Simulation summary

Task: estimate the hybrid DFT (HSE06) result for Ni substituting for Zn (site 1 of 2) in MgZnSe2 in Cm (under +0.8% of biaxial strain in the (10-10) plane ({211} on the underlying cubic axes), 1 in 8) (remark: doubtful).
Answer: calculated width of the largest electronic gap close to E_F 1.959 eV

Q: What does DFT-PBEsol give for Zn at the Mn position in MnK2Se2 in Ibam (1 in 6) (remark: not the ground state)?
A: The calculated width of the largest electronic gap close to E_F is 0.905 eV and the calculated HOMO-LUMO gap is 0.905 eV.

Task: estimate the hybrid DFT (HSE06) result for Rb substituting for Ba (8-fold site) in Ba4IrO6 in R-3c (1 in 16).
Answer: calculated width of the largest electronic gap close to E_F 1.266 eV, calculated HOMO-LUMO gap 0.111 eV, net spin magnetization integrated over the cell 5 μB and largest atomic spin magnetic moment 0.796 μB

Task: estimate the hybrid DFT (HSE06) result for a neutral vacancy on the Pb sublattice in PbRhZrLi in F-43m (32-atom cell).
Answer: calculated width of the largest electronic gap close to E_F 0.779 eV and calculated HOMO-LUMO gap 0.000 eV

Task: estimate the hybrid DFT (HSE06) result for Al6As5Sb in Pmm2.
Answer: calculated width of the largest electronic gap close to E_F 1.454 eV and calculated HOMO-LUMO gap 1.454 eV

Q: What does HSE06+D3(BJ) give for ZrSHCl in R3m?
A: The calculated width of the largest electronic gap close to E_F is 3.013 eV and the calculated HOMO-LUMO gap is 3.013 eV.

Q: What does r²SCANh give for a neutral interstitial O atom in Zn2Cd2SeTe3 in Pm (32-atom cell)?
A: The calculated width of the largest electronic gap close to E_F is 1.861 eV and the calculated HOMO-LUMO gap is 1.861 eV.

Q: What does hybrid DFT (HSE06) give for Na substituting for Ga (site 1 of 2) in monoclinic Ga2S3 in Cc (6.25% Na)?
A: The calculated width of the largest electronic gap close to E_F is 1.986 eV and the calculated HOMO-LUMO gap is 1.986 eV.
Experimentally, undoped Ga2S3 (Cc) has a band gap of 3.2 eV.

Q: What does PBE0 give for HfCl2Br2 in P2/c?
A: The calculated width of the largest electronic gap close to E_F is 5.235 eV and the calculated HOMO-LUMO gap is 5.235 eV.

Task: estimate the hybrid DFT (HSE06) result for Si substituting for Sb (site 2 of 4) in Ga5AlAs2Sb4 in Pm (25% Si).
Answer: calculated width of the largest electronic gap close to E_F 0.542 eV and calculated HOMO-LUMO gap 0.000 eV

Q: What does hybrid DFT (HSE06) give for Ge at the Si position in cubic perovskite strontium metasilicate (1 in 8)?
A: The calculated width of the largest electronic gap close to E_F is 4.137 eV and the calculated HOMO-LUMO gap is 4.137 eV.

Task: estimate the DD-r²SCANH result for gamma-tungstic oxide.
Answer: calculated width of the largest electronic gap close to E_F 3.507 eV and calculated HOMO-LUMO gap 3.507 eV
As measured, it has a band gap of 2.6 eV (bulk).

Q: What does RS-DDH give for Na at the Al position in chalcopyrite silver aluminum disulfide (6.25% Na) (remark: doubtful: the k-mesh, or the interpolation on it, may be too coarse)?
A: The calculated width of the largest electronic gap close to E_F is 2.687 eV.
Experiment gives undoped AgAlS2 (chalcopyrite, I-42d) a band gap of 3.13 eV.

Q: What does HISS give for Re at the Mn position in MnLiCs2O4 in Cmc2_1 (1 in 4)?
A: The calculated width of the largest electronic gap close to E_F is 2.788 eV, the calculated HOMO-LUMO gap is 2.788 eV, the net spin magnetization integrated over the cell is 6 μB and the largest atomic spin magnetic moment is 1.698 μB.

Q: What does B1WC give for a neutral vacancy on the H sublattice (site 1 of 2) in Y2H2BrI3 in P3m1 (32-atom cell)?
A: The calculated width of the largest electronic gap close to E_F is 1.787 eV, the calculated HOMO-LUMO gap is 1.177 eV, the net spin magnetization integrated over the cell is 1 μB and the largest atomic spin magnetic moment is 0.169 μB.

Q: What does hybrid DFT (HSE06) give for Al at the Pb position (site 2 of 2) in SnTiPb2O6 in R3 (1 in 8)?
A: The calculated width of the largest electronic gap close to E_F is 3.013 eV, the calculated HOMO-LUMO gap is 0.489 eV, the net spin magnetization integrated over the cell is 1 μB and the largest atomic spin magnetic moment is 0.233 μB.

Task: estimate the DD-RSH-CAM result for Ga at the Hg position in cuprous mercuric iodide in P-42m (1 in 4) (remark: doubtful: the run may have ended in a false, metastable or unconverged electronic or spin state).
Answer: calculated width of the largest electronic gap close to E_F 1.006 eV, calculated HOMO-LUMO gap 0.000 eV, net spin magnetization integrated over the cell 0.500 μB and largest atomic spin magnetic moment 0.161 μB
Experiment gives Cu2HgI4 (I-42m) a band gap of 1.96 eV (film, optical measurement).

Task: estimate the r²SCAN+D3(BJ) result for P substituting for Se (site 5 of 5) in Hf4ZrS5Se5 in Cm (1 in 10).
Answer: calculated width of the largest electronic gap close to E_F 0.916 eV and calculated HOMO-LUMO gap 0.000 eV

Q: What does HISS give for PuKCO5 in P6_3/mmc?
A: The calculated width of the largest electronic gap close to E_F is 6.076 eV, the calculated HOMO-LUMO gap is 6.076 eV and the largest atomic spin magnetic moment is 2.439 μB.

Task: estimate the hybrid DFT (HSE06) result for ZnHg3CdSe5 in Imm2.
Answer: calculated width of the largest electronic gap close to E_F 0.514 eV and calculated HOMO-LUMO gap 0.514 eV

Q: What does revTPSS give for Pb at the Al position (site 1 of 2) in calcium monoaluminate in P2_1/m (1 in 8) (remark: doubtful)?
A: The calculated width of the largest electronic gap close to E_F is 1.853 eV.

Q: What does HSE06@PBE give for α-Bi2SeO5 in Aem2?
A: The calculated width of the largest electronic gap close to E_F is 4.030 eV and the calculated HOMO-LUMO gap is 4.030 eV.

Q: What does DFT-PBEsol give for Cl at the F position (next to 1 Zn) in ZnFr2F4 in I4/mmm (1 in 20)?
A: The calculated width of the largest electronic gap close to E_F is 4.068 eV and the calculated HOMO-LUMO gap is 4.068 eV.

Q: What does evGW0@r²SCAN give for Na at the Sc position in scheelite-type scandium orthovanadate (1 in 4)?
A: The calculated width of the largest electronic gap close to E_F is 2.304 eV and the calculated HOMO-LUMO gap is 1.567 eV.
Experiment gives undoped ScVO4 (I41/amd) an optical gap of 3.49 eV (77 K, lowest band of the luminescence excitation spectrum).